DFT results

SnZnHgS4 (I-4, tetragonal) / PET-OMat-S (machine-learned potential) / second-order elastic constant C44 24.32 GPa
orthorhombic Co2P / PBE (remark: doubtful) / density of states within about 0.4 eV of the Fermi energy 0.926 states/eV per atom
HfWTi2Si4 (Pm) / revTPSS (remark: doubtful: it includes the strain energy of another functional's geometry) / formation energy -0.69 eV atom⁻¹
Na2O (Pn-3m, cubic) / PET-OMAD-S+D3(BJ) (machine-learned potential) / cell volume per atom 20.1 Å³/atom; vs experiment: Na2O (Fm-3m): volume = 14.25 Å³/atom (diffraction)
Cd2SeTe (Pmc2_1, orthorhombic) / SCAN (remark: doubtful: it includes the strain energy of another functional's geometry) / formation energy -0.58 eV atom⁻¹
Mo4VSi10 (I4/mmm, tetragonal), uniaxial strain ∥ [001]: -0.8% / PBEsol / strain averaged over the two transverse directions 0.151 %
InLi5P (P4/mmm, tetragonal), cell parameters taken from Pd5InP / r2SCAN / density of states within about 0.2 eV of the Fermi energy 0.466 states/eV per atom
GeSi2O6 (C222, orthorhombic), uniaxial strain ∥ [001]: -0.75% / HSE06@PBE / computed VBM–CBM gap 6.57 eV
NiOs3Sb3As5 (Pm, monoclinic), cell parameters taken from Fe3NiSb3As5 / PBE (remark: doubtful: the average over energy may be far from the value at the Fermi level itself, and can even change the other way) / density of states within about 0.4 eV of the Fermi energy 0.247 states/eV per atom
antifluorite Rb2S (Fm-3m), at 3 GPa / PBE (remark: without LO-TO splitting) / highest phonon wavenumber at q = 0 (without LO–TO splitting) 177 cm^-1
In2SeS (Pmn2_1, orthorhombic), biaxially strained by +1.6% in the (001) plane / MACE-MPA-0 (machine-learned potential) / cell volume per atom 27.7 Å³/atom
2H-MnBaO3 (P6_3/mmc, hexagonal) / LDA / maximum spin magnetic moment on a single atom 2.072 Bohr magnetons; vs experiment: ordered moment = 1.31 μB (for Mn, 1.7 K, neutron powder diffraction)
MnVTi (Imma, orthorhombic) / MACE-MPA-0 (machine-learned potential) / formation energy -0.26 eV atom⁻¹
Cu2Al3Ir (P4mm, tetragonal), 1.5 GPa / PBE / unit-cell parameter a 2.833 Å / lattice constant c 10.69 Å / crystal density 7.748 g/cm³ / avg. NN distance rNN 2.586 Å / mean bond length between the Ir site and its 12 nearest neighbours 2.672 Å
CoMnSc12Te4 (P-62m, hexagonal), 2 GPa / PBE / density of states within about 0.4 eV of the Fermi energy 0.996 states/eV per atom
Pt2LaGeSi (Pmm2, orthorhombic) / PBEsol / unit-cell parameter a 4.321 Å / cell length b 4.324 Å / lattice constant c 9.910 Å / crystal density 11.30 g/cm³ / avg. NN distance rNN 2.622 Å / smallest first-neighbour distance of silicon 2.430 Å
PdPtTe2S2 (P2/m, monoclinic) / PET-OMat-S (machine-learned potential) (remark: without LO-TO splitting) / highest phonon wavenumber at q = 0 (without LO–TO splitting) 318 cm^-1
WSnS4 (P-6m2, hexagonal) / PBE+D3(BJ) / crystal density 6.108 g/cm³ / avg. NN distance rNN 2.500 Å / unit-cell parameter a 3.361 Å / lattice constant c 11.97 Å / mean bond length between the W site and its 6 nearest neighbours 2.457 Å
CoK2I4 (P2_1/m, monoclinic), biaxially strained by +0.8% in the (001) plane / PBEsol / maximum spin magnetic moment on a single atom 2.226 Bohr magnetons / energy relative to the unstrained structure 0.170 meV per atom / mean biaxial stress (tension positive) 0.104 GPa
NbIrGe (Pnma), +0.75% biaxial strain in the (001) plane / MACE-MPA-0 (machine-learned potential) / energy relative to the unstrained structure 1.674 meV per atom / mean biaxial stress (tension positive) 2.219 GPa
GeSi11 (Pmm2), +2% uniaxial strain along [010] / GFN1-xTB (tight binding) (remark: doubtful) / me* 0.39 m₀
AlGa2Sb3 (P3m1, trigonal) / PBEsol+D3(BJ) / cell volume per atom 27.9 Å³/atom
CsKF2 (P4/mmm) / r2SCAN+D3(BJ) / me* 0.49 m₀
ZrAl2O5 (Cmcm, orthorhombic), +2.25% shear, axes [100] and [001] / r2SCAN / computed smallest direct gap 5.466 eV